Simulation summary

DD-r2SCANH+SOC run on GaAlNSb (space group Cc, no. 9) finished: calculated max. energy gap near EF = 1.147 eV, calculated E_gap (HOMO-LUMO) = 1.147 eV
HSE06+D3(BJ) run on Hf3SnSe8 (space group P2/m, no. 10) finished: calculated max. energy gap near EF = 0.486 eV, calculated E_gap (HOMO-LUMO) = 0.486 eV
DD-RSH-CAM run on NaSr2InBr6 (space group R3, no. 146) finished: calculated max. energy gap near EF = 5.433 eV, calculated E_gap (HOMO-LUMO) = 5.433 eV
DFT-HSE06 run on K2AlH5 (space group P4/mmm, no. 123), neutral H monovacancy (VH) (1-fold site), 32-atom simulation cell finished: calculated max. energy gap near EF = 2.219 eV, calculated E_gap (HOMO-LUMO) = 1.046 eV, total spin magnetic moment of the cell = 1 μB, largest local spin magnetic moment μ_spin = 0.035 μB
DFT-HSE06 run on IrP2 (space group P21/c), Fe substituting for Ir, 1 in 12 finished: calculated max. energy gap near EF = 1.197 eV, calculated E_gap (HOMO-LUMO) = 0.000 eV [expt.: undoped IrP2 (arsenopyrite, P21/c): optical gap 1.0 eV (powder, 295 K, approximate, diffuse reflectance)]
DFT-HSE06 run on PdSe6Cl2 (space group P21/c, no. 14), substitutional Sb impurity at the Se site (SbSe) (site 1 of 3), sublattice concentration 1/24 finished: calculated max. energy gap near EF = 1.268 eV, calculated E_gap (HOMO-LUMO) = 1.268 eV, total spin magnetic moment of the cell = 1 μB, largest local spin magnetic moment μ_spin = 0.542 μB
DFT-HSE06 run on Si8Ge3Sn5 (space group P1, no. 1), substitutional C impurity at the Sn site (CSn) (next to 1 Ge and 3 Si), sublattice concentration 1/10 finished: calculated max. energy gap near EF = 0.345 eV, calculated E_gap (HOMO-LUMO) = 0.345 eV
evGW0@r2SCAN run on Li3AlGa2O6 (space group C2/m, no. 12) finished: calculated max. energy gap near EF = 7.489 eV, calculated E_gap (HOMO-LUMO) = 7.489 eV
DFT-HSE06 run on Cd2Zn3Se5 (space group R3m, no. 160) finished: calculated max. energy gap near EF = 1.775 eV, calculated E_gap (HOMO-LUMO) = 1.775 eV
DD-r2SCANH run on CuInGa4Se8 (space group P-42m, no. 111), substitutional As impurity at the Se site (AsSe) (next to 1 Cu and 2 Ga), sublattice concentration 1/16 finished: calculated max. energy gap near EF = 0.577 eV, calculated E_gap (HOMO-LUMO) = 0.000 eV
HISS run on CaSb2S4 (space group P1, no. 1) finished: calculated max. energy gap near EF = 2.668 eV, calculated E_gap (HOMO-LUMO) = 2.668 eV
DFT-r2SCAN run on K2NiF4-type Ca2SiO4 (space group I4/mmm), Pt substituting for Ca, 1 in 10 finished: calculated max. energy gap near EF = 1.460 eV, calculated E_gap (HOMO-LUMO) = 1.248 eV
HISS run on Sr2ZrO4 (space group Pbam), P substituting for O (5-fold site), 1 in 16 finished: calculated max. energy gap near EF = 2.122 eV, calculated E_gap (HOMO-LUMO) = 2.122 eV, total spin magnetic moment of the cell = 1 μB, largest local spin magnetic moment μ_spin = 0.571 μB
DFT-HSE06 run on BiTlF6 (space group R-3, no. 148), substitutional Pb impurity at the Bi site (PbBi), sublattice concentration 1/4 finished: calculated max. energy gap near EF = 1.694 eV, calculated E_gap (HOMO-LUMO) = 1.155 eV, total spin magnetic moment of the cell = 1 μB, largest local spin magnetic moment μ_spin = 0.379 μB
DFT-HSE06 run on AgVO3 (space group C2/c, no. 15), substitutional Ta impurity at the vanadium site (Ta_V), sublattice concentration 1/8 (remark: doubtful: this method may have relaxed the cell to another structure than the given one) finished: calculated max. energy gap near EF = 3.578 eV, calculated E_gap (HOMO-LUMO) = 3.578 eV
DFT-HSE06 run on RbFeGaF6 (space group P312, no. 149) (remark: doubtful) finished: calculated max. energy gap near EF = 3.540 eV
SCAN+rVV10 run on HfSn2S2Se4, neutral S vacancy in a sheet, 27-atom cell finished: calculated max. energy gap near EF = 0.730 eV, calculated E_gap (HOMO-LUMO) = 0.730 eV
DFT-HSE06 run on In2GaAl5N8 (space group Cm, no. 8) finished: calculated max. energy gap near EF = 3.150 eV, calculated E_gap (HOMO-LUMO) = 3.150 eV
DFT-HSE06 run on chalcopyrite CuAlSe2 (space group I-42d, no. 122), substitutional Ir impurity at the Cu site (IrCu), sublattice concentration 1/10 finished: calculated max. energy gap near EF = 1.608 eV, calculated E_gap (HOMO-LUMO) = 1.608 eV, total spin magnetic moment of the cell = 2 μB, largest local spin magnetic moment μ_spin = 1.158 μB [expt.: undoped CuAlSe2 (chalcopyrite, I-42d): band gap 2.67 eV (298 K)]
DFT-HSE06 run on chalcopyrite CuAlS2, substitutional Cr impurity at the Cu site (CrCu), sublattice concentration 1/10 finished: calculated max. energy gap near EF = 2.093 eV, calculated E_gap (HOMO-LUMO) = 2.093 eV, total spin magnetic moment of the cell = 5 μB, largest local spin magnetic moment μ_spin = 4.022 μB [expt.: undoped CuAlS2 (I-42d): band gap 3.5 eV (optical absorption and thermoreflectance)]
DFT-r2SCAN run on K4Ta3BiO12 (space group Im-3m, no. 229), substitutional Nb impurity at the Ta site (NbTa), sublattice concentration 1/6 (remark: doubtful) finished: calculated max. energy gap near EF = 1.254 eV, calculated E_gap (HOMO-LUMO) = 1.254 eV
DFT-HSE06 run on ScIn2Al2N5 (space group Imm2), Pb substituting for Al, 1 in 10 finished: calculated max. energy gap near EF = 2.144 eV, calculated E_gap (HOMO-LUMO) = 0.000 eV
DFT-HSE06 run on Pb5Sn2S5Se2 (space group Cm, no. 8), substitutional Al impurity at the Pb site (AlPb) (site 1 of 5), sublattice concentration 1/15 finished: calculated max. energy gap near EF = 0.688 eV, calculated E_gap (HOMO-LUMO) = 0.000 eV
RS-DDH run on PbCd2STe2 (space group P3m1, no. 156), substitutional Hg impurity at the Cd site (HgCd) (next to 4 Te), sublattice concentration 1/8 finished: calculated max. energy gap near EF = 1.511 eV, calculated E_gap (HOMO-LUMO) = 1.511 eV
HSE06+D3(BJ) run on NbSe2Cl2 (space group P-1, no. 2), substitutional Mo impurity at the Nb site (MoNb), sublattice concentration 1/6 finished: calculated max. energy gap near EF = 1.887 eV, calculated E_gap (HOMO-LUMO) = 1.887 eV, total spin magnetic moment of the cell = 1 μB, largest local spin magnetic moment μ_spin = 0.996 μB
B3LYP run on Mo3VSeTe7 (space group P3m1), S substituting for Te (site 6 of 7), 1 in 21 finished: calculated max. energy gap near EF = 0.949 eV, calculated E_gap (HOMO-LUMO) = 0.949 eV, total spin magnetic moment of the cell = 2.998 μB, largest local spin magnetic moment μ_spin = 1.257 μB
HISS run on Sc2CoSnO6 (space group R3), neutral O vacancy (site 2 of 2), 40-atom cell finished: calculated max. energy gap near EF = 3.432 eV, calculated E_gap (HOMO-LUMO) = 3.432 eV, total spin magnetic moment of the cell = 12 μB, largest local spin magnetic moment μ_spin = 2.708 μB
DFT-HSE06 run on chalcopyrite CuGaS2, substitutional Re impurity at the Ga site (ReGa), sublattice concentration 1/8 finished: calculated max. energy gap near EF = 1.347 eV, calculated E_gap (HOMO-LUMO) = 1.347 eV [expt.: undoped CuGaS2 (chalcopyrite, I-42d): band gap 2.4 eV (300 K)]
DFT-HSE06 run on Sn3GeSi10 (space group R3m) finished: calculated max. energy gap near EF = 0.583 eV, calculated E_gap (HOMO-LUMO) = 0.583 eV
DFT (LDA) run on Ca2ZrPbO6 (space group R3, no. 146) finished: calculated max. energy gap near EF = 2.676 eV, calculated E_gap (HOMO-LUMO) = 2.676 eV
B3LYP run on Sb6STe8 (space group Cm, no. 8), neutral Te monovacancy (VTe) (site 1 of 5), 30-atom simulation cell finished: calculated max. energy gap near EF = 0.890 eV, calculated E_gap (HOMO-LUMO) = 0.890 eV
DFT-PBEsol run on Mg3ZnO4 (space group Cm, no. 8) finished: calculated max. energy gap near EF = 2.496 eV, calculated E_gap (HOMO-LUMO) = 2.496 eV